CaPdF4 (space group #140), scandium incorporated on the calcium sublattice (Sc_{Ca}), 1/4 substitution by r2SCAN -> lattice constant a 5.420 Å, lattice constant c 10.68 Å, mean distance from the doped site to its 8 nearest neighbours 2.156 Å, change in volume per atom -2.503 %
Hf2CSi(11-20) surface (space group #194), film 6.5 angstroms in thickness by r2SCAN -> mean distance to the nearest neighbour 2.200 Å, distance between the film's outermost nuclei 4.896 Å, shortest distance between two atoms 2.112 Å
FeRh2In (space group #225), copper incorporated on the rhodium sublattice (Cu_{Rh}), 1/16 substitution by PET-OMat-S (machine-learned potential) -> substitution energy 0.77 eV
VW2Si6 (space group #139) by rev-vdW-DF2 -> density of states within about 0.4 eV of the Fermi level 0.260 states/eV per atom
SnB4O7 (space group #31) by WC -> calculated widest gap near the Fermi level 3.544 eV, calculated gap between filled and empty levels 3.544 eV
HfWO4(100) surface (space group #129), film 3.5 angstroms in thickness by PBEsol (remark: doubtful: the cells may differ in a second way, such as a distortion that only some of them made, so their differences needn't come from the stated change) -> electron affinity 3.58 eV
stannite Cu2HgSnTe4, germanium incorporated on the mercury sublattice (Ge_{Hg}), 1/4 substitution by MS1 -> calculated gap between filled and empty levels 0.000 eV
CoNi6Ge4 (space group #156), neutral native germanium interstitial (Ge_{i}), relative to the pure elements, supercell of 33 atoms by r2SCAN -> formation energy 0.52 eV
Ba2SrAg6 (space group #191), lead incorporated on the silver sublattice (Pb_{Ag}), 8.33% Pb doping by r2SCAN -> density of states within about 0.4 eV of the Fermi level 0.461 states/eV per atom
ordered Si0.5Ge0.5 (space group #187), neutral vacant germanium site (Va_{Ge}) (site 1 of 3), 36-atom supercell, Ge-rich conditions by PET-OMat-S (machine-learned potential) -> formation energy 3.31 eV
V2Sn3Se10 (space group #12), 2D form, 1L by rVV10 -> formation energy -0.28 eV per atom
Co3CuS8 (space group R-3), Se substituting for S (next to 3 Co and 1 S), 1 in 16 by MACE-MPA-0 (machine-learned potential) -> substitution energy 0.08 eV
Ta8Co(110) surface (space group #139), film 6.8 angstroms in thickness by optB88-vdW (remark: doubtful: it includes the strain energy of another functional's geometry) -> surface energy 2.80 J/m²
CaMgAu2(11-20) surface (space group #166), film 7.0 angstroms in thickness by HSE06 -> work function 3.09 eV
AgAlSe2 (space group #115) by PBEsol -> calculated widest gap near the Fermi level 0.665 eV, calculated gap between filled and empty levels 0.665 eV [observed: AgAlSe2 (I-42d): band gap = 2.55 eV]
CuNiO2(100) surface (space group #12), film 12.1 angstroms in thickness by r2SCAN+rVV10 (remark: doubtful) -> largest spin moment on one atom 1.553 μB
BaSrBi4O12 (space group #12) by r2SCAN -> formation energy -1.52 eV per atom
Hf3Pt2NiAl3 (space group #157), neutral platinum on the hafnium site (Pt_{Hf}), supercell of 27 atoms by r2SCAN-L -> density of states within about 0.4 eV of the Fermi level 0.464 states/eV per atom
LiLuS2 (space group #166) by HISS -> calculated band gap 3.41 eV
BaCo2Ge2(100) surface (space group #139), film 9.9 angstroms in thickness by PBEsol -> surface energy 1.43 J/m²
CaZrNi2Sb2 (space group R3m) by r2SCAN+rVV10 (remark: doubtful: the gap is so narrow that the bands may be inverted) -> hole mass (harmonic mean over directions) 0.438 m_e
BaRh3Ge2 (space group #191) by PBEsol+DMFT -> largest lasting moment of a d shell in the paramagnet 0.035 μB, largest instantaneous moment of a d shell 1.119 μB, mass enhancement of the quasiparticles 1.086
Sc5Ir4In(110) surface (space group #123), film 6.6 angstroms in thickness by PBEsol -> calculated band gap 0.00 eV
SnGe3Si2N8 (space group C2/m), neutral Ge vacancy (4-fold site), 28-atom cell by r2SCAN -> mean outward shift of the defect site's first shell of neighbours 0.152 Å, largest shift of a host atom 0.234 Å